First-principles data

| crystal | space group | case | functional | remark | result | measured |
|---|---|---|---|---|---|---|
| C₂H₅O₃Re | P2₁/c | P = 6 GPa | rVV10 | - | calculated E_gap 3.1 eV | - |
| cobalt aluminum germanide Co₄Al₃Ge | Pmmm | -1% strain applied along the [001] axis | PBEsol | - | atomic volume 11 Å³ per atom | - |
| ordered Ge₀.₅Si₀.₅C | P3m1 | - | PET-OMat-S (machine-learned potential) | - | atomic volume 12 Å³ per atom | - |
| CrSeS | P3m1 | keeping the VSeS lattice | LDA (VWN) | - | magnetic moment 0.7 Bohr magnetons per atom | - |
| cadmium beryllium oxide Cd₂Be₃O₅ | I4̄m2 | - | MS0 | doubtful | harmonic mean of the directional hole effective masses 0.866 m_e | - |
| YClAt₂ | R3m | - | M11 | - | calculated E_gap 7.4 eV | - |
| molybdenum copper oxide MoCuO₄ | Cmmm | - | MACE-MPA-0 (machine-learned potential) | - | min. optical phonon freq. at Γ (imag. as negative) -149.3 cm-1 | - |
| Ni-Ag compound NiAg₈ | I4/mmm | - | r2SCAN | - | ΔHf 0.1 eV atom⁻¹ | - |
| MoReTe4 | P-6m2 | - | LDA (VWN) | - | density of states within about 0.2 eV of the Fermi energy 0.603 states/eV per atom | - |
| Ba2PtO2F2 | I4/mmm | -2.4% biaxial strain in the (110) plane | r2SCAN | - | relative change in the (110) interplanar spacing 2.045 % | - |
| KH2OCl | Pmma | - | TM | - | calculated direct gap Eg,dir 4.992 eV | - |
| NaHSe | P21/m | - | TASK | - | harmonic mean of the directional hole effective masses 0.937 m_e | - |
| Cl | Cmce | - | QSGW | - | calculated direct gap Eg,dir 7.574 eV | - |
| NaIn3As2Se2 | P-4m2 | - | PBEsol+D3(BJ) | doubtful: the gap is so narrow that the bands may be inverted | average electron effective mass 0.04 m_e | - |
| Ru-Ga compound RuGa₂ | Fddd | biaxially strained by +1% in the (001) plane | PBEsol | - | atomic volume 14 Å³ per atom | - |
| CuSiO₃ | Pmma | biaxially strained by -1.6% in the (001) plane | LDA | not the ground state | magnetic moment 0.2 Bohr magnetons per atom | - |
| Ir-In-Sn compound Ir₄In₃Sn₃ | P2/m | - | PBEsol | - | elastic Debye temperature θD 252.7 K | - |
| KGaOTe | Pmm2 | - | r2SCAN | - | density of states within about 0.2 eV of the Fermi energy 0.180 states/eV per atom; Fermi velocity averaged over the Fermi surface 10.05 10⁵ m/s | - |
| nickel aluminum phosphide Ni₁₂AlP₃ | P4/mmm | - | PBEsol+DMFT | - | largest lasting magnetic moment of any d shell in the paramagnetic regime 0.089 μB; maximum short-time (τ = 0) d-shell moment 1.014 μB; effective mass enhancement 1.433 | - |
| V2MoSe4Te2 | P-6m2 | - | TASK | - | magnetic moment 0.2 Bohr magnetons per atom | - |
| galena (PbS) | - | biaxially strained by +0.5% in the (110) plane | AM05 | - | atomic volume 27 Å³ per atom | unstrained PbS (Fm-3m): volume 26.06 Å³/atom (250 K, diffraction) |
| Cd₂SnSSe₂ | P3̄m1 | - | PET-OMAD-S (machine-learned potential) | - | ΔHf -0.5 eV atom⁻¹ | - |
| MgYNO | Pca2₁ | - | mBJ | doubtful | harmonic mean of the directional hole effective masses 0.537 m_e | - |
| Sc₂SbS | Pmmn | - | optB88-vdW | - | atomic volume 22 Å³ per atom | - |